compound, symmetry, case, functional, result, lab value
YAsTe, "Pnma, no. 62", -, r²SCAN, net magnetization 0.0 μB per atom, -
MnV2O6, "I4_122, no. 98", -, GGA-PBE, highest magnetic moment on any atom 3.61 Bohr magnetons; saturation magnetization 0.00 T; min(E_non-FM) − EFM -8.8 meV per magnetic atom, -
LaAlTeO6, "P312, no. 149", -, HSE06, E_form -2.4 eV/atom, -
TaCoNi, "Imma, no. 74", no spin, r²SCAN, volume 12 Å^3/atom, -
Ta3VCo3, "P6/mmm, no. 191", -, r²SCAN, density 13.42 g cm⁻³; decomposition energy (negative if stable) 64 meV per atom; E_coh per atom 6.24 eV/atom; density of states at the Fermi energy 0.89 per eV per atom, -
RhPtGe, Pnma, -, r²SCAN, B0 212 GPa, -
Y7ScO12, "I2_12_12_1, no. 24", -, r²SCAN, volume 15 Å^3/atom, -
Ca3Pt4Ga4, I-43m, -, r²SCAN, net magnetization 0.0 μB per atom, -
LiB, "P6_3/mmc, no. 194", -, GGA-PBE, volume 11 Å^3/atom, -
NbI4, C2/m, -, HSE06, calculated bandgap energy 1.0 eV, -
KBa2GdTe4, "I-4m2, no. 119", -, r2SCAN+rVV10, volume 39 Å^3/atom, -
AlPO4, P-1, -, r2SCAN+rVV10, volume 14 Å^3/atom, AlPO4 (P3121): volume = 12.86 Å³/atom (diffraction)